Within PBEsol, Ni2SiGe (Fm-3m) (at 8 GPa) is found to have an atomic volume of 11 Å^3/atom.
Within GFN1-xTB (tight binding), α-Ga4GeO8 (uniaxial [010] strain of +3%) is found to have an atomic volume of 12 Å^3/atom. Experiment gives unstrained Ga4GeO8 (C2/m) a volume of 10.84 Å³/atom (diffraction).
Within r²SCAN+rVV10, HfZr4Se5Te5 (P3m1, No. 156) (uniaxial [1-100] strain of +3%) is found to have an atomic volume of 29 Å^3/atom.
C5H4N2O3Se2 (P-1, No. 2) was studied in r²SCAN+rVV10, where its atomic volume equals 11 Å^3/atom.
Within r2SCAN, CsAlS2 (Immm) (at 8 GPa) is found to have an atomic volume of 24 Å^3/atom.
Within r²SCAN+rVV10, LiBiS (P2_1/m, No. 11) is found to have an atomic volume of 24 Å^3/atom.
Si2CN4 (Aea2) (-1% uniaxial strain along [010]) was studied in PBEsol, where its atomic volume equals 13 Å^3/atom.
Within PBEsol, cubic antiperovskite Ba3SnO (uniaxial [001] strain of +1.5%) is found to have an atomic volume of 32 Å^3/atom. In experiments on unstrained Ba3SnO (Pm-3m), the volume is 32.34 Å³/atom (diffraction).
Within r2SCAN, rock-salt CdTe (Fm-3m) (-0.75% biaxial strain in the (111) plane) is found to have an atomic volume of 28 Å^3/atom. Experiment gives unstrained CdTe (F-43m) a volume of 34.01 Å³/atom (diffraction).
ScRh4In3 (Pmmm, No. 47) was studied in PBEsol, where its atomic volume equals 16 Å^3/atom.
CaTiF6 (Fm-3m) (+1% biaxial strain in the (001) plane) was studied in PBEsol, where its atomic volume equals 18 Å^3/atom. When unstrained CaTiF6 (R-3m) is measured, the volume is 16.99 Å³/atom (diffraction).
Within r2SCAN, In6S7 (P21/m) (-1.5% biaxial strain in the (001) plane) is found to have an atomic volume of 23 Å^3/atom. Experimentally, unstrained In6S7 (P21/m) has a volume of 22.86 Å³/atom (diffraction).
Within r²SCAN+D3(BJ), CO2 (R-3m, No. 166) (external pressure of 1 GPa) is found to have an atomic volume of 13 Å^3/atom. Measurements on CO2 (Pa-3) at ambient pressure find a volume of 14.82 Å³/atom (150 K, diffraction).
C8H14O6Se2 (P-1, No. 2) was studied in PBEsol+D3, where its atomic volume equals 9 Å^3/atom.
Within r2SCAN, TaHfW2 (Fm-3m, No. 225) is found to have an atomic volume of 17 Å^3/atom.
Within PBEsol, AgIn2PSe2 (I-4m2, No. 119) is found to have an atomic volume of 27 Å^3/atom.